Computed values

We ran r2SCAN meta-GGA on a 2D sheet of TiHf2S4Se2 and found that its E_vac − E_CBM is 5.46 eV. We ran PBE+D3 on the lithium chloride LiCl [P63mc] (+4.5% [0001]/[11-20] shear strain) and found that its strain energy per atom is 1.109 meV atom⁻¹ and its shear stress σs is 0.395 GPa. We ran DFT-LDA on cubic diamond (C) and found that its B0 is 472 GPa. Experiment gives C (Fd-3m) a bulk modulus of 442 GPa (diamond, ultrasonic measurement). When the zirconium tin sulfide ZrSn3S8 [R-3m] is calculated with PET-OMAD-S+D3(BJ) (machine-learned potential), the elastic tensor component C44 is 24.11 GPa, the VRH Poisson's ratio is 0.242, the longitudinal sound velocity vl (polycrystalline) is 4.279 km/s, the transverse elastic wave velocity in the polycrystal is 2.497 km/s and the Debye characteristic temperature from elastic data is 295.6 K. When HfTiW4 intermetallic [F-43m] (+1.5% [001]/[110] shear strain) is calculated with GGA-PBE, the mean nearest-neighbour distance is 2.808 Å, the distance from tungsten to the closest atom in its first coordination shell is 2.653 Å and the largest W–ligand distance in the first coordination shell is 2.684 Å. We ran PBE+SOC on the tantalum germanide TaGe [I-4m2] (constrained to the GaGe lattice) and found that its computed bandgap energy is 0.00 eV. When ZrSiO4 [Cm] is calculated with MACE-MPA-0 (machine-learned potential), the formation energy per atom is -3.06 eV atom⁻¹. Experiment gives ZrSiO4 (I41/amd) a formation enthalpy of -2024 kJ/mol, or -3.496 eV/atom (298 K, NIST-JANAF thermochemical tables). When GaSe [P63/mmc] (on the lattice of GaS) is calculated with DFT-LDA, the computed bandgap energy is 0.76 eV. Measurements on unstrained GaSe (P63/mmc) find a band gap of 2.01 eV (295 K, photoluminescence peak). We ran GGA-PBEsol on Pb5C4Ge [R3m] and found that its volumetric mass density is 9.296 g/cm3, its mean nearest-neighbour distance is 2.330 Å, its lattice constant a is 3.819 Å, its lattice parameter c is 49.09 Å and its mean first-shell distance at the Pb site is 2.314 Å. When the ruthenium iridium silicide RuIrSi2 [P21] (constrained to the RuNiSi2 lattice) is calculated with GGA-PBEsol, the density of states within about 0.2 eV of the Fermi energy is 0.630 states/eV per atom. When Mg2Pb [Fm-3m] (at 4 GPa) is calculated with SevenNet-0 (machine-learned potential), the average volume per atom is 25.0 Å^3/atom. As measured, Mg2Pb (Fm-3m) at ambient pressure has a volume of 26.62 Å³/atom (diffraction). When InGaAl2N4 [I-4] (at 10 GPa) is calculated with PET-OMAD-S (machine-learned potential), the average volume per atom is 11.2 Å^3/atom. We ran revPBE on ZrWSn2Se4S4 [C2/m] (remark: doubtful: the average over energy may be far from the value at the Fermi level itself, and can even change the other way) and found that its density of states within about 0.4 eV of the Fermi energy is 0.465 states/eV per atom. When Ti2CSi [Pmmn] is calculated with GGA-PBE, the formation energy per atom is -0.59 eV atom⁻¹. We ran GGA-PBEsol on the lithium lead tantalum oxide Li2PbTa2O7 [I4/mmm] (remark: without LO-TO splitting) and found that its top zone-centre optical mode is 774 cm⁻¹. When In2Al3P4As [R3m] is calculated with PET-MAD-S 1.6 (machine-learned potential), the average volume per atom is 23.0 Å^3/atom. When B2NP [P-6m2] (1 GPa) is calculated with GLLB-SC, the computed bandgap energy is 0.63 eV. We ran PET-OMat-S (machine-learned potential) on ThNi4Al8 [I4/mmm] and found that its average volume per atom is 14.9 Å^3/atom. When the zirconium titanium selenide ZrTiSe4 [I-4m2] (+3% biaxial strain parallel to (001)) is calculated with GFN1-xTB (tight binding), the density of states within about 0.2 eV of the Fermi energy is 0.566 states/eV per atom, the strain energy per atom is 22.70 meV atom⁻¹ and the average in-plane stress (σxx + σyy)/2 (tensile > 0) is 4.775 GPa. When the tantalum vanadium carbide TaVC2 [P4/mmm] (constrained to the TaNbC2 lattice) is calculated with GGA-PBE, the mean nearest-neighbour distance is 2.240 Å and the mean V-site bond distance (CN = 6) is 2.240 Å. We ran GGA-PBE on the strontium aluminum titanium oxide SrAl2TiO6 [R32] and found that its electron effective mass is 1.35 m0. We ran r2SCAN meta-GGA on a sheet of HfSnSe2Te2 (remark: doubtful) and found that its density of states within about 0.2 eV of the Fermi energy is 0.151 states/eV per atom. When Mn2SSe [R-3m] (ferromagnetic (10-10) sheets with alternating magnetization) is calculated with RPBE, the density of states within about 0.4 eV of the Fermi energy is 0.370 states/eV per atom and the maximum local spin moment is 4.204 Bohr magnetons. When a 2D sheet of hafnium vanadium telluride HfVTe4 is calculated with GGA-PBEsol, the spin polarization around the Fermi energy is 53.71 % and the maximum local spin moment is 1.403 Bohr magnetons. We ran BLYP on SnSi3Se8 [Pmmm] and found that its computed bandgap energy is 0.00 eV. When the barium titanium tin oxide Ba2TiSnO6 [Amm2] (+2.4% uniaxial deformation along [100]) is calculated with rigid-ion Morse (force field) (remark: doubtful), the average volume per atom is 13.6 Å^3/atom. We ran DFT-LDA on beta-SnTe and found that its longitudinal sound velocity vl (polycrystalline) is 3.744 km/s, its transverse elastic wave velocity in the polycrystal is 2.207 km/s and its Debye characteristic temperature from elastic data is 233.5 K. Experimentally, it has a longitudinal speed of sound of 3.23 km/s (298 K), a transverse speed of sound of 1838 m/s, or 1.838 km/s and a Debye temperature of 140 K (cubic). We ran RPBE on the lead bismuth tin oxide PbBi2SnO6 [R3] (+1% biaxial strain parallel to (10-10)) and found that its orientationally averaged effective hole mass (harmonic average) is 1.345 m0. We ran PET-OMAD-S (machine-learned potential) on Si3C2Ge [I-4m2] (-4.5% biaxial strain parallel to (001)) and found that its strain energy per atom is 36.04 meV atom⁻¹ and its average in-plane stress (σxx + σyy)/2 (tensile > 0) is -9.562 GPa. When BiSbS3 [R3m] is calculated with SevenNet-l3i5+D3(BJ) (machine-learned potential), the formation energy per atom is -0.41 eV atom⁻¹. When GeSi5N8 [Pm] (-2.25% uniaxial strain along [001]) is calculated with HSE06@PBE, the computed lowest direct bandgap is 5.690 eV. We ran SCAN on In3NSb2 [Immm] and found that its density of states within about 0.2 eV of the Fermi energy is 0.316 states/eV per atom.